DFT results

Within r²SCAN+U, B2HfNiO6 (space group P2/c, No. 13) is found to have a shear modulus of 88 GPa and a Young's modulus of 226 GPa.
Within HSE06, MgIn2Se4 (space group I-4) is found to have a complexity factor of the holes in HSE06 of 2.1, a hole mass in HSE06, in the lightest direction of 0.97 mₑ, a hole mass in HSE06, in the heaviest direction of 1.03 mₑ, a least vertical distance from the holes' band to the next, near its edge, in HSE06 of 0.00 eV, an assured complexity factor of the holes in HSE06 of 2.1 and an assured density-of-states mass of the holes in HSE06 of 1.61 mₑ.
ordered Mg0.75Cd0.25S (space group Pm-3m, No. 221) was studied in r²SCAN+rVV10, where its binding energy of a hydrogen-like donor equals 11.8 meV, its orbital radius of a hydrogen-like donor equals 35.0 Å and its static permittivity that screens a point charge equals 17.3.
Within RPA, on RPBE's structures, Al2Ga3Sc(0001) (space group P-3m1, No. 164) (sites: 1) is found to have an adsorption energy of H in the RPA of 0.16 eV, an adsorption energy of CO in the RPA of -0.63 eV and an adsorption energy of H less that of CO in the RPA of 0.78 eV.
Within r²SCAN+rVV10, CdO6PdSn2 (space group Cmmm, No. 65) is found to have a formation energy of -1.55 eV per atom.
Within r²SCAN, Ba2InO6Pa (space group R-3, No. 148) is found to have a formation energy of -3.15 eV per atom.
Within r²SCAN, the (110) surface of Sc3Ni6Si2 (space group Im-3m) (no spin) is found to have a surface energy of 1.95 J/m².
Al2GaN3(100) (space group I-4m2, No. 119) was studied in r²SCAN, where its ionization energy equals 5.74 eV.
GaN7Sc7 (space group Cmcm, No. 63) was studied in r²SCAN, where its formation energy equals -1.98 eV per atom.
Within r²SCAN+rVV10, Cs2DyLuSe2S2 (space group Pm) is found to have a shear modulus of 28 GPa and a Young's modulus of 69 GPa.
In the lab, Mn2As (P4/nmm) shows a volume of 14.86 Å³/atom (diffraction). Mn2As (space group P-43m) was studied in r²SCAN, where its volume equals 16.1 Å³ per atom.
Within r²SCAN, N2NbTi (space group C2/m, No. 12) is found to have a magnetic moment of 0.00 μB per atom.
B2Ga5GdGe6H8KNa7O24 (space group P1, No. 1) was studied in r²SCAN, where its bulk modulus equals 47 GPa.
Within r²SCAN, B12Hg4Sc3Zr4 (space group P-3m1, No. 164) is found to have a mean surface energy of the equilibrium shape of 0.80 J/m², a share of the equilibrium shape on its main form of face of 75 %, a flatness of the equilibrium shape of 6.27, an elongation of the equilibrium shape of 1 and a formation energy of a 5 nm particle of -0.683 eV per atom.
Measurements on Fe (Im-3m) find a volume of 11.77 Å³/atom (300 K, diffraction). Within r²SCAN+rVV10, Fe (space group Im-3m, No. 229) (spin-unpolarized) is found to have a volume of 10.1 Å³ per atom.
Within r²SCAN, K2NiO4Zn (space group P2/c, No. 13) is found to have a shear modulus of 60 GPa and a Young's modulus of 154 GPa.